Simulation summary

compound, symmetry, case, functional, remark, result, expt.
La2NiS6Zn, P2_1/c, -, r²SCAN+rVV10, -, V/N 20 Å^3/atom, -
Zr5Os2B8, Immm, -, r2SCAN, the magnetic order is undecided, magnetization M 0.0 Bohr magnetons per atom, -
MnRu2Se5, P2_1, -, r²SCAN+rVV10, -, V/N 19 Å^3/atom, -
CaIn2Sb2, R-3m, start: HSE06, G0W0 from HSE06 with spin-orbit coupling, -, "classification margin from one-shot GW 0.34 eV; E_inv (G0W0, negative for inverted bands) 0.34 eV; persistent inversion energy in the single-shot GW approximation 0.34 eV", -
MgS, P4_2/mnm, -, r2SCAN, -, density 1.98 g/cc; formation energy with respect to competing phases 51 meV per atom; cohesive energy 3.96 eV/atom, "MgS (Fm-3m): cohesive energy 739 kJ/mol (heats of formation); MgS (cubic, Fm-3m): density 2.68 g/cm³ (298 K)"
Co2Te3, P-31c, -, r²SCAN+rVV10, -, V/N 21 Å^3/atom, -
CaO3Re, R-3c, -, r2SCAN, -, magnetization M 0.0 Bohr magnetons per atom, -
Mn2V5Zn3, Pmm2, -, r2SCAN, -, ΔEf -0.1 eV/atom, -
ordered GeSe0.8S0.2, R-3m, -, r²SCAN+rVV10, -, density 5.09 g/cc; formation energy with respect to competing phases 12 meV per atom; cohesive energy 3.66 eV/atom; N(EF) 0.05 per eV per atom, -
Ga2Sb2Sr, P6_3/mmc, -, r²SCAN+rVV10, -, magnetization M 0.0 Bohr magnetons per atom, -
Mo3Sn2Ti, P3m1, -, r2SCAN, -, computed E_gap 0.0 eV, -
CaTe, P6_3/mmc, -, HSE06, -, computed Eg (direct) 2.89 eV, -
Tc, Im-3m, -, r2SCAN, -, ΔEf 0.2 eV/atom, -
NiCo2SnO6, R3, -, r²SCAN+U+rVV10, -, ΔEf -1.3 eV/atom, -
CrRhV4, Cmmm, -, r2SCAN, the magnetic order is undecided, magnetization M 0.0 Bohr magnetons per atom, -
Fe4NiO16W3, C2, -, r²SCAN+U, -, density 7.01 g/cc; formation energy with respect to competing phases 50 meV per atom, -
B2H8Hg3Te2, C2, -, HSE06, -, computed E_gap 3.3 eV, -
FeAlSi, Fdd2, -, r2SCAN, -, compression modulus 176 GPa, -
SrWBS5, P-1, -, r2SCAN, -, ΔEf -1.1 eV/atom, -
BaCl2F7, P1, -, r2SCAN, -, magnetization M 0.0 Bohr magnetons per atom, -
Ni3GeO5, R-3m, -, r²SCAN+U, the magnetic order is undecided, saturation magnetisation μ_0M_s 0.20 T; energy by which FM order is favored over the best competing order -51 meV per magnetic atom, -
Ba3N4Sn3, P1, -, r2SCAN, -, V/N 25 Å^3/atom, -
Ca2Si, Pbcm, -, r2SCAN, -, magnetization M 0.0 Bohr magnetons per atom, -
GeRh2S5, C2, -, r²SCAN+rVV10, -, V/N 19 Å^3/atom, -
Rh2Sb2Se5, Cm, -, "a learned potential, on a structure that the potential relaxed and DFT didn't", -, "volume after relaxation with a machine-learning interatomic potential instead of DFT 23.68 Å^3/atom; MLIP formation energy (MLIP-relaxed structure, no DFT relaxation) -0.250 eV/atom; MLP-predicted formation energy with respect to competing phases for a structure relaxed by the MLP only, without DFT 252 meV per atom", -
MnO4SiV, Pnma, -, r²SCAN+U, -, ΔEf -2.6 eV/atom, -
CuO, C2/c, -, r²SCAN+U+rVV10, -, energy of the lowest non-altermagnetic order relative to the lowest altermagnetic order -6.8 meV per magnetic atom, -
AlGaO3, Pna2_1, -, r²SCANh, -, computed Eg (direct) 5.17 eV; density 5.09 g/cc; formation energy with respect to competing phases 21 meV per atom, "AlGaO3 (alloy, R-3c): band gap 6.45 eV (film, XPS energy-loss onset)"
Fe2Sn13, P-1, -, r2SCAN, -, maximum on-site magnetic moment 1.86 μB; saturation magnetisation μ_0M_s 0.00 T; absolute DOS spin polarization at EF 0.00 %; energy by which FM order is favored over the best competing order -5 meV per magnetic atom, -
BGe2Li2Ru2, I4mm, -, r2SCAN, -, ΔEf -0.3 eV/atom, -
CrCu2O5, I4_1/a, -, r2SCAN, -, V/N 12 Å^3/atom, -
Ga, Immm, -, r2SCAN, -, density 5.71 g/cc; cohesive energy 2.80 eV/atom; N(EF) 0.275 per eV per atom, "Ga (Cmce): cohesive energy 2.82 eV per atom (heat of atomization); Ga (face-centred orthorhombic, Cmce): density 5.91 g/cm³ (293 K)"